NbZrW (Imma, No. 74)
functional: PBEsol
bulk modulus: 175 GPa

MnSnF6 (R-3)
functional: r²SCAN
remark: not the ground state; doubtful: two programs disagree under PBEsol
a-axis lattice constant: 5.295 Å
expt.: a = 5.41, c = 14.136 Å

SrCaBi4O8 (Cm, No. 8), (100) biaxial strain, ε∥ = +2.4%, ε⊥ = 0
functional: HSE06+D3(BJ)
calculated smallest direct gap: 3.883 eV

Mg2CdZnO4 (P-4m2, No. 115), biaxially strained by +1% in the (001) plane
functional: sX-LDA
calculated smallest direct gap: 2.783 eV

LaFe2Ge2 (I4/mmm, No. 139)
functional: r²SCAN
remark: without LO-TO splitting
highest-frequency Γ mode without LO–TO splitting: 317 cm⁻¹

Au2ZnSb (R3m, No. 160)
functional: rev-vdW-DF2
D(E) averaged from about 0.2 eV below to about 0.2 eV above EF: 0.368 states/eV per atom
average band velocity magnitude at EF: 8.776 10⁵ m/s

ZrNiZnAl (P-3m1, No. 164)
functional: BEEF-vdW
E_form: -0.4 eV atom⁻¹

SnHfO4 (Pmn2_1, No. 31)
functional: PET-OMat-S (machine-learned potential)
cell volume per atom: 13 Å³/atom

ordered BeSe0.5Te0.5 (I-42d, No. 122), biaxially strained by +1.5% in the (100) plane
functional: HSE06
calculated smallest direct gap: 3.045 eV

GaAlTe3 (R32)
functional: r²SCAN
remark: without LO-TO splitting
highest-frequency Γ mode without LO–TO splitting: 258 cm⁻¹

Ti3Rh2Ag (P4/mmm)
functional: vdW-DF2
net magnetization: 0.2 μB/atom

Be2CdZn2S5 (R3m, No. 160)
functional: HSE06
remark: without LO-TO splitting
highest-frequency Γ mode without LO–TO splitting: 640 cm⁻¹